DFT results

Q: What does DFT-PBEsol give for ZrNiGe2Si2 in C2?
A: The length of lattice vector a is 5.045 Å, the unit-cell parameter b is 8.207 Å, the unit cell dimension c is 5.070 Å, the calculated density is 6.314 g/cm^3, the avg. NN distance r_NN is 2.577 Å and the β angle of the conventional unit cell is 118.3 degrees.

Q: What does DFT-PBEsol give for Co3NiCu3Zn in P-6m2 (at 6 GPa)?
A: The length of lattice vector a is 4.928 Å, the unit cell dimension c is 4.098 Å, the calculated density is 9.469 g/cm^3, the avg. NN distance r_NN is 2.443 Å, the minimum first-shell distance around Cu is 2.434 Å and the longest Cu bond length in the first coordination shell is 2.505 Å.

Q: What does DFT-PBE give for CaHgPbSe3 in #174?
A: The length of lattice vector a is 7.494 Å, the unit cell dimension c is 4.519 Å, the calculated density is 5.174 g/cm^3 and the avg. NN distance r_NN is 2.893 Å.

Task: estimate the PBE+U result for SrV2As2O10 in #43.
Answer: length of lattice vector a 12.14 Å, unit-cell parameter b 16.96 Å and unit cell dimension c 7.581 Å

Task: estimate the PBE+D3(BJ) result for NbMo2ReS8 in #187.
Answer: length of lattice vector a 3.203 Å, unit cell dimension c 23.72 Å, calculated density 5.732 g/cm^3, avg. NN distance r_NN 2.413 Å, minimum first-shell distance around Re 2.386 Å and longest Re bond length in the first coordination shell 2.386 Å

As measured, unstrained LiCl (cubic, Fm-3m) has a density of 2.07 g/cm³ (298 K). As measured, unstrained LiCl (rock salt, Fm-3m) has a = 5.143 Å (X-ray diffraction).
Q: What does DFT-PBEsol give for rock-salt LiCl (under biaxial strain of +3% in the (111) plane)?
A: The length of lattice vector a is 5.136 Å, the calculated density is 2.081 g/cm^3, the avg. NN distance r_NN is 2.568 Å, the minimum first-shell distance around Cl is 2.568 Å, the longest Cl bond length in the first coordination shell is 2.568 Å and the ε_zz (z normal to the (111) plane) is -1.608 %.

Q: What does DFT-PBEsol give for a sheet of W2S3Se (+1% uniaxial strain in its plane, at right angles to a shortest lattice vector)?
A: The length of lattice vector a is 3.170 Å, the unit-cell parameter b is 5.551 Å, the avg. NN distance r_NN is 2.420 Å, the distance between the outermost atomic planes is 3.280 Å, the minimum first-shell distance around S is 2.398 Å and the longest S bond length in the first coordination shell is 2.410 Å.

Task: estimate the PBE+D3(BJ) result for TaW2SnSe3S5 in #156.
Answer: length of lattice vector a 3.315 Å, minimum first-shell distance around W 2.432 Å and longest W bond length in the first coordination shell 2.550 Å

Task: estimate the DFT-PBEsol result for Na3LiCl3I in #160 (under biaxial strain of -1% in the (0001) plane).
Answer: length of lattice vector a 3.980 Å, unit cell dimension c 39.96 Å, calculated density 2.810 g/cm^3, avg. NN distance r_NN 2.792 Å, minimum first-shell distance around I 3.089 Å and longest I bond length in the first coordination shell 3.089 Å

Q: What does DFT-PBEsol give for TiNbV2N4 in P3m1 (-3% biaxial strain in the (0001) plane)?
A: The length of lattice vector a is 3.364 Å, the unit cell dimension c is 8.377 Å, the calculated density is 6.040 g/cm^3, the avg. NN distance r_NN is 1.943 Å, the minimum first-shell distance around V is 1.942 Å and the longest V bond length in the first coordination shell is 2.155 Å.

As measured, MnB4 (monoclinic) has a density of 4.45 g/cm³ (theoretical density).
Q: What does DFT-PBE give for MnB4 in #58 (magnetic ordering: ferromagnetic)?
A: The length of lattice vector a is 4.612 Å, the unit-cell parameter b is 5.360 Å, the unit cell dimension c is 2.941 Å, the calculated density is 4.486 g/cm^3 and the avg. NN distance r_NN is 1.777 Å.

As measured, unstrained LiInO2 (I41/amd) has a = 4.312, c = 9.342 Å (single crystal, diffraction).
Q: What does DFT-PBEsol give for tetragonal LiInO2 ([001] axis strained uniaxially by +2%)?
A: The length of lattice vector a is 4.316 Å, the unit cell dimension c is 9.470 Å, the calculated density is 5.790 g/cm^3, the avg. NN distance r_NN is 2.165 Å, the minimum first-shell distance around O is 2.165 Å and the longest O bond length in the first coordination shell is 2.189 Å.

Q: What does DFT-PBEsol give for ZrTi3MoN5 in #160 (under biaxial strain of -1.6% in the (0001) plane)?
A: The length of lattice vector a is 2.974 Å, the unit cell dimension c is 38.04 Å, the calculated density is 6.851 g/cm^3, the avg. NN distance r_NN is 2.115 Å, the minimum first-shell distance around Zr is 2.217 Å and the longest Zr bond length in the first coordination shell is 2.239 Å.

Task: estimate the DFT-PBEsol result for IrCo3GeSi3 in #146.
Answer: length of lattice vector a 6.378 Å, unit cell dimension c 7.916 Å, calculated density 9.394 g/cm^3, avg. NN distance r_NN 2.344 Å, minimum first-shell distance around Co 2.332 Å and longest Co bond length in the first coordination shell 2.818 Å

Q: What does DFT-PBEsol give for MgZn3S3Se in #160 ([1-100] axis strained uniaxially by +1.5%)?
A: The length of lattice vector a is 3.925 Å, the unit cell dimension c is 38.06 Å, the calculated density is 3.922 g/cm^3, the avg. NN distance r_NN is 2.354 Å, the minimum first-shell distance around Se is 2.415 Å and the longest Se bond length in the first coordination shell is 2.439 Å.

Task: estimate the PBE+D3(BJ) result for W2Mo2S3Se5 in #156 (under biaxial strain of -1% in the (0001) plane).
Answer: length of lattice vector a 3.198 Å, unit cell dimension c 25.13 Å, calculated density 7.837 g/cm^3, avg. NN distance r_NN 2.463 Å, minimum first-shell distance around W 2.409 Å and longest W bond length in the first coordination shell 2.529 Å